First-principles data

With r2SCAN meta-GGA, we obtain for dicobalt nitride in Pnnm a volume of 9.2 Å³ per atom. Experiment gives it a volume of 9.52 Å³/atom (diffraction). Calculations on TbNiIrAs<sub>2</sub> in P4/nmm with r2SCAN meta-GGA yield a formation energy of -0.85 eV per atom. Calculations on Zr<sub>4</sub>Si<sub>5</sub>Se (0 1 0) in Cmcm with r2SCAN meta-GGA yield a surface energy of 0.27 J/m². With r2SCAN meta-GGA, we obtain for PbIr<sub>2</sub>S<sub>4</sub> (2 1 0) in Fd-3m (remark: perhaps lowered by a distortion) a surface energy of 0.56 J/m². Calculations on TlBaBiTeO<sub>6</sub> in F-43m with HSE06 hybrid DFT yield a computed least direct gap of 2.82 eV. Calculations on Mg<sub>23</sub>RuMo<sub>8</sub>O<sub>48</sub> in R3 with HSE06 hybrid DFT yield a formation energy of -2.39 eV per atom. Calculations on cubic barium yttrium tantalate with r2SCAN meta-GGA yield a bulk modulus of 151 GPa. In experiments on Ba2YTaO6 (Fm-3m), the bulk modulus is 157 GPa (powder, synchrotron X-ray diffraction in a diamond anvil cell). Calculations on Ba2MgO2Cl2 in I4/mmm with r2SCAN meta-GGA yield a volume of 20.4 Å³ per atom. Calculations on PbTcO<sub>3</sub> (0 2 1) in C2/c with r2SCAN meta-GGA yield an adsorption energy of H2O on a metal or metalloid ion of -1.01 eV. Calculations on SrLu2HfS6 in C2/m with r²SCAN+rVV10 yield a volume of 24.2 Å³ per atom. With r²SCAN+rVV10, we obtain for Sn2SbTe in R-3m a formation energy of -0.11 eV per atom. Calculations on CaRhSi in Pnma with r2SCAN meta-GGA yield a volume of 17.9 Å³ per atom. Calculations on Li4Sr3CaGa3AlN8 in P-1 with an estimate of Ce³⁺'s light (r²SCAN+U ΔSCF and a learned potential's force constants) yield an estimated Stokes shift of Ce³⁺ of 0.22 eV and an estimated width of each of Ce³⁺'s two emission bands at 300 K of 201 meV. Calculations on LaBi<sub>6</sub>SbS<sub>12</sub> in P2<sub>1</sub>/m with optB88-vdW yield a magnetic moment of 0.00 μB per atom. Calculations on bismuth orthoarsenate in P2<sub>1</sub>/c with HSE06 hybrid DFT yield a computed band gap of 4.82 eV. Calculations on SbAsO<sub>4</sub> in P2<sub>1</sub>/m with HSE06 hybrid DFT yield a computed band gap of 4.72 eV. With r2SCAN meta-GGA, we obtain for CrSnF7 in Imma a largest atomic moment of 2.39 μB, a magnetisation of 0.00 T and a lead of parallel spins over the best other order of -6 meV per magnetic atom. With r2SCAN meta-GGA, we obtain for Y2Zr2N3 in C2/m a shear modulus of 106 GPa and a Young's modulus of 260 GPa. Calculations on dimagnesium tricarbide in C2/m with r2SCAN meta-GGA yield a formation energy of 0.11 eV per atom. Experiment gives Mg2C3 (Pnnm) a formation enthalpy of 0.1648 eV/atom (quoted from the NIST-JANAF tables). Calculations on InRe<sub>3</sub>N<sub>6</sub> in P6<sub>3</sub>/mcm with r2SCAN meta-GGA yield a magnetic moment of 0.00 μB per atom. Calculations on a neutral vacant tellurium site in Cs<sub>2</sub>SnTe<sub>3</sub> in C2/m (Te-rich conditions) with HSE06+D3 yield a formation energy of 0.85 eV. Calculations on Hf3TiSi4O16 in P-4m2 with r2SCAN meta-GGA yield a volume of 10.5 Å³ per atom. With the study of adsorption in HSE06 (starting from r²SCAN's structures), we obtain for MnRh<sub>2</sub>Ga<sub>2</sub>Al<sub>2</sub> (01-15) in R-3m an adsorption energy of H by HSE06 of -0.35 eV. Calculations on Os<sub>3</sub>Ga<sub>2</sub>As<sub>5</sub> in I-43m with r2SCAN meta-GGA yield a density of 10.90 g/cm³, an energy above competing phases of 149 meV/atom and a cohesive energy of 4.60 eV/atom.